PBEsol gives FePO₄ in C222₁ (remark: not the ground state) a highest spin magnetic moment among all atomic sites of 3.756 μ_B. Experiment gives FePO4 (Pnma) an ordered moment of 4.15 μB (for Fe, at 2 K, by neutron diffraction, on a powder).

HSEsol gives a neutral Ir-on-W antisite (site 3 of 5) in W5MoIr5Cu in Pm (24-atom cell) a DOS within ~0.4 eV of E_F of 0.463 states/eV per atom.

SCAN+rVV10 gives a (001) film of BaRhIn2 (about 8 Å thick, with Mg for the outermost In) a DOS within ~0.2 eV of E_F of 0.539 states/eV per atom.

PET-OMAD-S (machine-learned potential) gives BaSbAs in P3m1 (remark: doubtful; without LO-TO splitting) a top zone-centre optical mode of 108 cm^-1.

PBEsol gives the (001) surface of MoFe2B4 in Immm (12.5 Å film) a net magnetization of 0.3 μ_B/atom.

r2SCAN+D4 gives the (100) facet of LiSrBi in Pnma (d_slab = 4.0 Å) an ionization energy of 2.7 eV.

HSE06 predicts that lutetium substituting for molybdenum (Lu_Mo) in MgMoN₂ in P6₃/mmc (1 in every 8 substituted) (remark: doubtful) has a total spin moment m_s of the cell of 0.778 μ_B and a highest spin magnetic moment among all atomic sites of 0.180 μ_B.

r2SCAN+SOC gives the (010) facet of ScPd₆Ga₂ in C2/m (d_slab = 9.0 Å) a calculated band gap E_g of 0.0 eV.

LDA predicts that Zr4Ru in P-1 has a DOS within ~0.4 eV of E_F of 1.114 states/eV per atom.

r2SCAN+D3(BJ)-ATM gives the (100) facet of ScCuOS in P4/nmm (d_slab = 14.4 Å) (remark: doubtful: the cells may differ in a second way, such as a distortion that only some of them made, so their differences needn't come from the stated change) a conduction band minimum below the vacuum level of 2.4 eV.

TM gives a neutral C interstitial in Mg3Pt12Ge in P4/mmm (32-atom cell) a DOS within ~0.4 eV of E_F of 0.554 states/eV per atom.

r2SCAN predicts that TaRuSi in P2₁/m has a DOS within ~0.4 eV of E_F of 0.582 states/eV per atom.